Computed values

formula  symmetry  case  functional  remark  CBM depth below vacuum [eV]  experiment
Mo2S3Te  -  sheet  HSE06  -  3.9  -
alpha-KHF2(100) surface  I4/mcm  thickness t = 10.9 Å  r2SCAN  -  0.9  -
Al3In3Se4S2  -  sheet  HSE06@PBE  doubtful  3.7  -
ScLiO2(001) surface  P4_12_12  thickness t = 9.9 Å  HSE06  -  1.3  -
alpha-SnSe  -  2D form, layer count 2  r2SCAN  -  3.5  SnSe (orthorhombic (GeS-type, Pnma)): electron affinity 4.03 eV ((100) face, photoemission plus optical absorption)
Li2GeO3(100) surface  Cmc2_1  thickness t = 14.4 Å  RPBE  -  2.1  -
In2AlAs3  I-4m2  (100) surface, 4.2 Å film  PBEsol  -  3.7  -
InBr  Cmcm  2D form, layer count 2  rev-vdW-DF2  -  3.2  -
CuLaOSe(100) surface  P4/nmm  thickness t = 4.0 Å  PBEsol  -  2.9  -
PbSn4S3Te2(11-20) surface  R3m  thickness t = 6.5 Å  PBE  -  3.9  -
ordered Sb2Se1.5Te1.5(010) surface  C2/m  thickness t = 8.3 Å  PBEsol+D3(BJ)  -  4.1  -
ferroelectric NbLiO3(11-20) surface  -  thickness t = 5.1 Å  HSE06  -  2.4  NbLiO3 (R3c): electron affinity 1.5 eV
AlSb  -  film, in (110) orientation,, thickness ≈ 9 Å, P substituted for the outermost Sb  SCAN  -  4.2  -
W3Se5S  -  2D form  PBEsol  doubtful  3.5  -
In2GaAs3  I-4m2  (100) surface, 6.2 Å film  PBEsol+D3  -  4.6  -
PdTeSe(11-20) surface  P3m1  thickness t = 3.9 Å  r²SCAN+rVV10  -  4.1  -
InGaAl2N4  P3m1  (11-20) surface, 8.1 Å film  HSE06@PBE  -  3.8  -
Sb4SeTe5  Cm  sheet, 1 layer  PBE0@PBE  doubtful  3.9  -
PtHfS4  -  2D form  PBEsol  -  5.2  -
GeSiO4  C2221  (110) surface, 5.1 Å film  RPBE  -  3.7  -
SnSi2Ge3(100) surface  Pmn2_1  8.2 Å layer with hydrogen surface passivation  HSE06@PBE  -  3.1  -
epsilon-MoO3  -  2D form, layer count 2  vdW-DF-cx  -  6.9  MoO3 (Pnma): electron affinity 6.4 eV
chalcopyrite MgGeAs2(110) surface  -  thickness t = 10.6 Å  LDA  -  4.4  -
WMo3S8  Cm  sheet, 2 layers  PBE+D3(BJ)  doubtful  4.1  -